DFT results

potassium fluoroselenite (KSeO2F) (#11), +1.6% uniaxial strain parallel to [100] by HSE06 => theoretical electronic band gap 5.2 eV
titanium aluminide (TiAl) (#227) by AM05 => theoretical electronic band gap 0.0 eV [experiment: TiAl (phase not stated): band gap 0 eV (metallic, no gap)]
BaGaAlS4 (#125) by DD-r2SCANH => theoretical electronic band gap 4.7 eV
germanium ditelluride (GeTe2) (#43), biaxially strained by +3% in the (001) plane, cell otherwise fixed by DD-r2SCANH => theoretical electronic band gap 1.6 eV [experiment: GeTe2 (phase not stated): optical gap 0.82 eV (film, annealed at 100 °C, partly crystallised, Tauc plot)]
LaCuZn2 (#160), at the lattice parameters of LaPtZn2 by HSE12s => theoretical electronic band gap 0.0 eV
MoW2Co (#40) by HSE06 => theoretical electronic band gap 0.0 eV
Hf2PbGeO8 (#35), at the lattice parameters of Hf2SnGeO8 by HSE06 => theoretical electronic band gap 3.3 eV
VMoSiGe (#25) by LDA => theoretical electronic band gap 0.0 eV
TiV2Mn3 (P4/mmm) by r2SCAN (remark: doubtful) => theoretical electronic band gap 0.0 eV
CdAl2SiN4 (I-42m), at 10 GPa by PBEsol => theoretical electronic band gap 2.7 eV
Zr2AlC (#160), at the lattice parameters of Ti2AlC by HSE06 => theoretical electronic band gap 0.0 eV
MgCdGe2P3As (P1) by GLLB-SC => theoretical electronic band gap 2.0 eV
PbCd2S3 (Imm2), +4.5% uniaxial strain along [001], other dimensions held by PBEsol => theoretical electronic band gap 1.7 eV
BaBe2P2 (#139) by optB88-vdW => theoretical electronic band gap 0.3 eV
HfPt3B (#221) by r2SCAN => theoretical electronic band gap 0.0 eV
ordered Cs0.5Rb0.5HCl2 (#97) by HSE06 => theoretical electronic band gap 6.7 eV
SrTiN2 (I-42d) by PBEsol => theoretical electronic band gap 2.5 eV [experiment: SrTiN2 (P4/nmm): band gap 1.63 eV (polycrystal, optical absorption edge)]
TaTiRu10 (#44) by HSE06 => theoretical electronic band gap 0.0 eV
calcium indate (CaIn2O4) (#63) by evGW0@PBEsol => theoretical electronic band gap 3.1 eV [experiment: CaIn2O4 (orthorhombic, Pnma): band gap 3.88 eV (powder, diffuse reflectance)]
ordered Si0.75Ge0.25TeI (#1) by r2SCAN+rVV10 => theoretical electronic band gap 1.0 eV
ordered Ga0.25Al0.75N (#160), biaxially strained by +2% in the (0001) plane, cell otherwise fixed by BEEF-vdW => theoretical electronic band gap 2.8 eV [experiment: Ga0.25Al0.75N (alloy, wurtzite, P63mc): band gap 5.25 eV (film, 300 K, deep-UV photoluminescence)]
4H-gallium selenide, -2% uniaxial strain parallel to [11-20] by HSE06+D3(BJ) => theoretical electronic band gap 2.0 eV [experiment: GaSe (P63mc): band gap 3.5 eV (film, 1 layer, 77 K, scanning tunnelling spectroscopy)]
Sr2AgSb (#166) by HSE06 => theoretical electronic band gap 0.3 eV
PtCuPTe2 (#36) by AM05 => theoretical electronic band gap 0.0 eV